| compound | space group | case | experiment | functional | computed band-gap energy [eV] |
|---|---|---|---|---|---|
| BaPt3 | R-3m, no. 166 | - | - | HSEsol+SOC | 0.00 |
| AuCu2NiSn2 | C2/m | (100) surface, 13.0 Å film | - | HSE06 | 0.00 |
| tungsten dioxydichloride | Cc, no. 9 | ultrathin sheet, 3-layer slab | bulk WO2Cl2 (Cc): band gap = 2.8 eV (UV-vis diffuse reflectance) | HSE06 | 3.26 |
| W2V2S5Te3 | Pm | - | - | HSE06+D3(BJ) | 0.00 |
| ScInGaCrO6 | R3, no. 146 | - | - | PBEsol | 1.08 |
| Ir3Rh (0001) surface | P63/mmc, no. 194 | 6.6 Å thick film | - | LDA | 0.00 |
| CsAu2P (010) surface | Cmcm, no. 63 | 7.2 Å thick film | - | HSE12s | 1.65 |
| KCuTe | - | (11-20) film, about 11 Å thick (on the ordered crystal's own axes) | - | TASK | 2.45 |
| PdNi4 (110) surface | I4/m, no. 87 | 12.0 Å thick film | - | HSE03 | 0.00 |
| SrMgIn3 | F222, no. 22 | - | - | HSE06 | 0.00 |
| Ba2As | Fm-3m | (110) surface, 10.9 Å film | - | HSE06 | 0.00 |
| Ti2In2N | R-3m, no. 166 | - | - | LDA | 0.00 |
| HfSnS4 | Pmc21 | sheet, 1 layer | - | HSE06+D3 | 1.25 |
| SrPt2Si | P6222, no. 180 | - | - | HSE06 | 0.00 |
| RuRh2Pt | I-4m2, no. 119 | - | - | HSE06 | 0.00 |
| Nb3Ga2C | P4132 | - | - | r2SCAN | 0.00 |